Calculated properties

tetragonal ZrVSn (P4/nmm) | PBEsol | volume per atom 19.0 Å³/atom
hexagonal LiO (lithium peroxide) (P-6m2) | r²SCAN | volume per atom 8.1 Å³/atom; vs lab value: LiO (P63/mmc): volume = 8.37 Å³/atom (diffraction)
rhombohedral GdGa3O6 (R3), -2.4% axial strain in the [0001] direction | r²SCAN | volume per atom 10.6 Å³/atom
RbCoSe2 (I-4m2) | PBEsol | volume per atom 24.3 Å³/atom
tetragonal Nb2Mo5W (I4/mmm) | HSE06 | volume per atom 16.0 Å³/atom
tetragonal LiInS2 (lithium thioindate) (P-4m2) | r²SCAN | volume per atom 22.7 Å³/atom; vs lab value: LiInS2 (Pna21): volume = 22.43 Å³/atom (diffraction)
BaPdTe (I41md) | HISS | volume per atom 29.5 Å³/atom
rhombohedral B7P2As3Sb2 (R3m), (11-20) in-plane biaxial strain of +2.4% | r²SCAN | volume per atom 14.9 Å³/atom